Within revPBE, orthorhombic InNa3O2 [Pmmm] is found to have an average volume per atom of 18.9 Å3/atom.
Experiment gives MnSnO3 (R-3) a volume of 12.02 Å³/atom (diffraction). Within GGA-PBE, ilmenite-type MnSnO3 is found to have an average volume per atom of 12.4 Å3/atom.
trigonal ordered Ga0.75Al0.25As [P3m1] (+3.6% uniaxial strain along [0001]) was studied in DFT-LDA, where its average volume per atom equals 22.7 Å3/atom.
In the lab, HfO2 (Pbca) shows a volume of 11.04 Å³/atom (diffraction). orthorhombic HfO2 [Pbca] was studied in PET-OMat-S (machine-learned potential), where its average volume per atom equals 13.2 Å3/atom.
trigonal ordered Hf0.5Zr0.5N [P-3m1] (+0.75% uniaxial strain along [11-20]) was studied in r²SCAN, where its average volume per atom equals 11.8 Å3/atom.
rhombohedral CdSnBr6 [R3] was studied in PET-OMAD-S+D3(BJ) (machine-learned potential), where its average volume per atom equals 28.6 Å3/atom.
Within r²SCAN, PbGe3 [P3m1] is found to have an average volume per atom of 27.1 Å3/atom.
Within revPBE, NbP [P-6m2] is found to have an average volume per atom of 16.2 Å3/atom.
In experiments on PdS (P42/m), the volume is 17.07 Å³/atom (diffraction). vysotskite (PdS) [P42/m] was studied in r²SCAN, where its average volume per atom equals 17.4 Å3/atom.
tetragonal Ni9Ga3C [P4/mmm] (+1.5% biaxial strain in the (001) plane) was studied in GGA-PBE, where its average volume per atom equals 11.4 Å3/atom.
When unstrained InP (F-43m) is measured, the volume is 25.03 Å³/atom (diffraction). Within GGA-PBE, ZB InP (-1% biaxial strain in the (001) plane) is found to have an average volume per atom of 26.2 Å3/atom.
Within PBE+U, monoclinic Cs2Ti4Cr2O13 [C2/m] is found to have an average volume per atom of 13.6 Å3/atom.
Within PET-OMAD-S+D3(BJ) (machine-learned potential), orthorhombic RbPbI2Br [Pmmm] is found to have an average volume per atom of 40.4 Å3/atom.
When unstrained Si3N4 (P31c) is measured, the volume is 10.49 Å³/atom (diffraction). Within GFN1-xTB (tight binding), alpha-Si3N4 [P31c] (-0.75% biaxial strain in the (0001) plane) is found to have an average volume per atom of 11.3 Å3/atom.
Within GGA-PBE, ZrV2N3 [I4/mmm] is found to have an average volume per atom of 10.1 Å3/atom.
Within GGA-PBEsol, antiperovskite La3InC is found to have an average volume per atom of 27.6 Å3/atom.
Within r²SCAN, Sr2InVO6 [P4/mmm] is found to have an average volume per atom of 12.9 Å3/atom.
Experiment gives SiO2 (P3221) a volume of 12.55 Å³/atom (diffraction). Within BKS (force field), quartz (SiO2) [P3_221] is found to have an average volume per atom of 12.7 Å3/atom.
When unstrained BP (F-43m) is measured, the volume is 11.77 Å³/atom (diffraction). Within GGA-PBEsol, zinc-blende BP [F-43m] (-1.5% biaxial strain in the (001) plane) is found to have an average volume per atom of 11.3 Å3/atom.
tetragonal Y2CoGa8 [P4/mmm] (-1% uniaxial strain along [001]) was studied in r²SCAN, where its average volume per atom equals 17.6 Å3/atom.
Within PET-MAD-S 1.6 (machine-learned potential), orthorhombic GaAlNP [Pmm2] (+1% biaxial strain in the (001) plane) is found to have an average volume per atom of 15.2 Å3/atom.
Within PET-MAD-S 1.6 (machine-learned potential), rhombohedral CoNi3Si8 [R-3m] (+1% biaxial strain in the (0001) plane) is found to have an average volume per atom of 12.9 Å3/atom.
Within PET-OMAD-S (machine-learned potential), InAg7O4 [C2/m] is found to have an average volume per atom of 17.3 Å3/atom.
Within GGA-PBEsol, rhombohedral In4C2TeSe [R3m] is found to have an average volume per atom of 23.2 Å3/atom.